DFT results

ZnV2O6 (Amm2), -1% biaxial strain in the (001) plane | PBEsol | calculated minimum direct band gap 1.463 eV; vs experimental value: unstrained ZnV2O6 (C2/m): smallest direct gap 2.6 eV (powder, diffuse reflectance)
CaAuN (P42/mmc) | PBEsol | compression modulus 99 GPa
TaPO (P2₁/c) | PBEsol | average DOS within approximately ±0.4 eV of the Fermi level 0.375 states/eV per atom
PbO (Pnma), at 3 GPa | HSE06 | calculated minimum direct band gap 2.511 eV; vs experimental value: PbO (P4/nmm) at ambient pressure: smallest direct gap 2.84 eV (300 K, optical absorption)
CdIn₂Te₂Se₂ (C2) | PBEsol | lowest zone-centre optic mode frequency (negative when imaginary) 47.00 cm⁻¹
Ca₃Sb₂S₄Te₂ (R3̄m), biaxially strained by +1.5% in the (0001) plane, cell otherwise fixed | rVV10 (remark: without LO-TO splitting) | highest-frequency Γ mode without LO–TO splitting 289 cm⁻¹
Cs2ScInBr6 (R-3) | optPBE-vdW (remark: doubtful) | electron band mass 1.30 m₀
NiAsS (Pmn2₁) | TM | ΔEf -0.37 eV/atom
Cs2ZnGeTe4 (I-42m) | vdW-DF-C09 (remark: without LO-TO splitting) | highest-frequency Γ mode without LO–TO splitting 227 cm⁻¹
SnGeSi₄ (I4̄m2), -0.75% equibiaxial strain in (001) | MS2 | total energy per atom referenced to zero strain 1.381 meV/atom | mean biaxial stress (tension positive) -1.227 GPa
Ru₂RhAl (P2/m) | LDA | average DOS within approximately ±0.2 eV of the Fermi level 1.042 states/eV per atom | average Fermi velocity 3.437 10⁵ m/s
H₅NI₂ (Imm2) | GLLB-SC | calculated minimum direct band gap 5.956 eV
Ga₂S₂Te (I4₁md) | PBEsol | mean atomic volume 25.1 Å3/atom
AgCu₂Sn (P4mm) | HSE06 | Debye temperature ΘD from the average sound velocity 213.7 K
GaAlP2 (R-3m), +1% biaxial strain in the (0001) plane | GFN1-xTB (tight binding) (remark: without LO-TO splitting) | highest-frequency Γ mode without LO–TO splitting 427 cm⁻¹
RhCu₂ (I4/mmm) | LDA | mean atomic volume 11.9 Å3/atom
AcSBr (P4/nmm), +1.2% strain applied along the [001] axis | r2SCAN | total energy per atom referenced to zero strain 1.093 meV/atom | applied uniaxial stress (σ > 0 for tension) 0.904 GPa
AgCuSc₂Se₄ (I4̄2m), +1.5% strain applied along the [001] axis | PBEsol | relative permittivity εr (electronic contribution, averaged over directions) 8.369 | n_avg (long-wavelength limit, mean over directions) 2.893 | lowest zone-centre optic mode frequency (negative when imaginary) 11.80 cm⁻¹
CdInGaSe₂Te₂ (C2) | r2SCAN | average distance d_avg from Ga to the 4 nearest atoms 2.528 Å | average distance d_avg from In to the 4 nearest atoms 2.712 Å
V₂S₃ (R3̄c), at 4 GPa | HSE06 | average DOS within approximately ±0.2 eV of the Fermi level 0.192 states/eV per atom
Na₂GeTeO₆ (R3̄) | PBEsol | compression modulus 153 GPa
H (P6₃/mmc) | LDA (remark: without LO-TO splitting) | highest-frequency Γ mode without LO–TO splitting 4144 cm⁻¹
BaPdInZn₂ (I4mm) | SG4 | average DOS within approximately ±0.2 eV of the Fermi level 0.570 states/eV per atom
chalcopyrite BeSiN₂ | MS0 | calculated VBM–CBM gap 4.30 eV
Zr4Al7B (P-6m2) | PET-OMAD-S (machine-learned potential) | Voigt–Reuss–Hill shear modulus 57.50 GPa | VRH Young's modulus 146.2 GPa | maximum zone-centre phonon frequency ω_max of the modelled cell 470.3 cm⁻¹ | VRH Poisson's ratio 0.271 | longitudinal wave speed cL in a polycrystal 6.286 km/s | isotropic aggregate VS 3.524 km/s
L12 Fe3Al (Pm-3m) | r2SCAN | average DOS within approximately ±0.4 eV of the Fermi level 0.449 states/eV per atom | near-EF spin polarization -46.02 % | maximum zone-centre phonon frequency ω_max of the modelled cell 370.7 cm⁻¹ | highest spin moment of any atom 2.570 Bohr magnetons; vs experimental value: Fe3Al (Fm-3m): ordered moment 2.18 μB (for Fe)
GeSc₂Te₄ (R3m) | HSE12+SOC | calculated VBM–CBM gap 0.00 eV
CsBi2F7 (Cmmm), -0.75% uniaxial strain along [001] | HSE06 | mean atomic volume 19.8 Å3/atom
Ba2LaNbO6 (C2/m), -1% uniaxial strain along [100] | PBEsol (remark: without LO-TO splitting) | highest-frequency Γ mode without LO–TO splitting 754 cm⁻¹
GeO₂ (Ibam) | HSE06 | calculated VBM–CBM gap 5.32 eV; vs experimental value: GeO2 (amorphous): optical gap 5.6 eV (absorption edge, fused glass)
HfSn₃SSe₇ (P3m1), -1.2% equibiaxial strain in (0001) | r2SCAN+D3(BJ) | calculated minimum direct band gap 1.253 eV
Hg2Zn4SeTe5 (P3m1) | Stillinger-Weber (force field) | lowest zone-centre optic mode frequency (negative when imaginary) 22.59 cm⁻¹